Sn3SiO8 in Cmmm, at 10 gigapascals by HSE06 hybrid DFT => calculated smallest direct gap 3.372 eV
In2GeSiO7 in Cm, +1.5% uniaxial strain along [100], other dimensions held by PBE+D3(BJ) (remark: doubtful) => hole mass (harmonic mean over directions) 1.658 m_e
WC-type CrC in P-6m2 by LDA (VWN) => density of states within about 0.2 eV of the Fermi level 0.315 states/eV per atom, mean Fermi velocity 3.826 10⁵ m/s
GaIn2PAs2 in Cm by MACE-MPA-0 (machine-learned potential) (remark: without LO-TO splitting) => top optical phonon 323 cm⁻¹
ZrSe2 in P-3m1 by HSE06+SOC => calculated smallest direct gap 1.498 eV [experiment: smallest direct gap = 1.61 eV]
Mo3TaS8 in Pmm2, [001] axis strained uniaxially by -1.6% by PBE+D3(BJ) => density of states within about 0.4 eV of the Fermi level 0.233 states/eV per atom, energy relative to the unstrained cell 3.212 meV/atom, uniaxial stress, positive in tension -3.519 GPa
Pt2GeSi in Pmc2_1 by PET-OMat-S (machine-learned potential) => lowest optical phonon at the zone centre (negative if imaginary) -33.32 cm⁻¹
ZrTiCa2O6 in P4/mmm by HSE06 hybrid DFT => calculated smallest direct gap 4.047 eV
2H-InCuO2 by PET-MAD-S 1.6 (machine-learned potential) => shear modulus (Hill average) 36.75 GPa, Young's modulus (Hill average) 101.0 GPa, elastic constant C11 177.2 GPa, elastic constant C12 77.41 GPa, elastic constant C13 109.3 GPa, elastic constant C33 332.3 GPa
Mo3WN4 in P-6m2 by GGA-PBEsol => volume 10 Å³ per atom
NbTaC2 in P-6, ε_biax = +2.4% in the (0001) plane by GGA-PBEsol (remark: doubtful: the cell isn't fully relaxed) => density of states within about 0.4 eV of the Fermi level 0.590 states/eV per atom, energy relative to the unstrained cell 16.97 meV/atom, mean in-plane stress, positive in tension 8.630 GPa
Ge7Si3 in R3m by SevenNet-l3i5 (machine-learned potential) => bulk modulus 71 GPa